[PBEsol] orthorhombic zirconium molybdate, +2% uniaxial deformation along [001]: lowest optical phonon at the zone centre (negative if imaginary) = 30.49 cm⁻¹, mean electronic relative permittivity = 3.734, long-wavelength refractive index (mean over directions) = 1.932
[PBEsol] Hf2MgO5 [Cmcm, No. 63]: shear modulus (Hill average) = 64.90 GPa, Young's modulus (Hill average) = 170.9 GPa, highest zone-centre vibration of the computed cell = 731.3 cm⁻¹, Poisson's ratio (Hill average) = 0.317, longitudinal speed of sound in a polycrystal = 5.777 km/s, transverse speed of sound in a polycrystal = 2.990 km/s
[PET-OMat-S (machine-learned potential)] Au5Mn [P-62m, No. 189], strained +4.5% in shear between [0001] and [1-100]: energy relative to the unstrained cell = 2.572 meV/atom, shear stress = 1.059 GPa
[r2SCAN] ordered BeSe0.5Te0.5 [I-42d, No. 122], ε_biax = +0.75% in the (100) plane: static dielectric constant = 8.0
[PBEsol+D3] Au3Cs3P2 [R-3m, No. 166] (remark: doubtful): mean electron effective mass = 0.46 m_e
[HSE06] Ru4PtAl5 [P4/mmm]: volume = 13.3 Å³/atom
[HSE06] cadmium stannate [Pbam, No. 55]: calculated band gap = 2.05 eV
[r2SCAN] ordered Mg0.2Hg0.8Se0.8Te0.2 [I-4m2, No. 119], ε_biax = +1.2% in the (001) plane: volume = 30.1 Å³/atom
[PBEsol] LaRhSn3 [I4mm, No. 107]: volume = 24.5 Å³/atom
[PBEsol] ZrN [P-62m]: volume = 12.9 Å³/atom; vs measured: ZrN (Fm-3m): volume 11.99 Å³/atom (diffraction)
[r2SCAN] In6GaAs3Sb4 [Cm], at 1 GPa: volume = 30.7 Å³/atom
[PBEsol] MoRh5W2 [Amm2, No. 38]: formation energy = -0.24 eV/atom
[GLLB-SC] Br2Pb2Te [R-3m, No. 166]: hole mass (harmonic mean over directions) = 0.757 m_e
[r²SCAN+rVV10] 2H-molybdenum ditelluride, pressure: 1 GPa: lattice constant a = 3.530 Å, lattice constant c = 13.96 Å, density = 7.739 g/cm³, mean distance to the nearest neighbour = 2.718 Å, shortest distance from Te to its first shell of neighbours = 2.718 Å, longest distance from Te to its first shell of neighbours = 2.718 Å; vs measured: MoTe2 (P63/mmc) at ambient pressure: density 7.7 g/cm³; MoTe2 (trigonal prismatic coordination, P63/mmc) at ambient pressure: a = 3.517 Å
[DD-r²SCANH] ordered ZnSe0.5S0.5 [Cm, No. 8]: calculated band gap = 3.39 eV
[HSE06] AlIn2Mg [I-4m2, No. 119]: formation energy = 0.02 eV/atom